| Formula | Symmetry | System | Functional | Remark | Result | expt. |
|---|---|---|---|---|---|---|
| wurtzite gallium nitride | P6_3mc | - | revPBE0 | - | calculated VBM–CBM gap 3.9 eV | band gap 3.4 eV (wurtzite, optical) |
| In2Ga2PSb3 | P3m1 | constrained to the In2Ga2AsSb3 lattice | r2SCAN | - | average nearest-neighbor distance 2.672 Å; average nearest-neighbor distance at the 4-coordinate P site 2.608 Å | - |
| β-beryllium oxide | - | - | r2SCAN | - | frequency of the lowest Γ-point optical mode (negative values denote imaginary frequencies) 186.8 cm^-1; average lattice thermal conductivity at 300 K 192.1 W m⁻¹ K⁻¹; phonon thermal conductivity κph in the plane normal to c at 300 K 147.6 W m⁻¹ K⁻¹; κL along the c axis at 300 K 281.1 W m⁻¹ K⁻¹; mean phonon thermal conductivity κph at 300 K, excluding phonon-isotope scattering 193.9 W m⁻¹ K⁻¹ | BeO (P63mc): thermal conductivity 2.2 W/(cm K) (ceramic, 99.5% BeO), thermal conductivity 2.5 W/(cm K) (approximate); BeO (bromellite, P63mc): thermal conductivity 370 W/(m K) (in the basal plane) |
| Mg3N2 (magnesium nitride) | P6_3/mmc | -1.5% (0001) biaxial strain | PBEsol | - | calculated Eg (direct) 1.367 eV | unstrained Mg3N2 (Ia-3): band gap 2.8 eV |
| Sn2TiTe6 | R-3 | - | rVV10 | doubtful: it relaxed to a cell whose proportions differ from the given one's by over 8%; without LO-TO splitting | highest-frequency Γ mode without LO–TO splitting 216 cm^-1 | - |
| V2ZnPd5 | I4/mmm | - | r2SCAN | - | ρ 9.953 g cm⁻³; average nearest-neighbor distance 2.717 Å; cell parameter a 5.601 Å; lattice parameter c 7.438 Å; average nearest-neighbor distance at the 12-coordinate Zn site 2.745 Å | - |
| NiAs-type AlP | P63/mmc | at 2 GPa | HSE12s | - | frequency of the lowest Γ-point optical mode (negative values denote imaginary frequencies) 193.5 cm^-1 | - |
| Cs2K2OCl2 | I4/mmm | - | SevenNet-l3i5 (machine-learned potential) | - | incompressibility 18 GPa | - |